Calculated properties

MnB2O4 (space group I-42d) was studied in r²SCAN+U, where its magnetization M equals 0.00 μB per atom. Cu2O(SO4) (space group #12) was studied in PBE, where its magnetization M equals 0.00 μB per atom. Experiment gives CuS0.5O2.5 (alloy, C2/m) a saturation moment per atom of 0.0575 μB (along b, 1.5 K, neutron diffraction).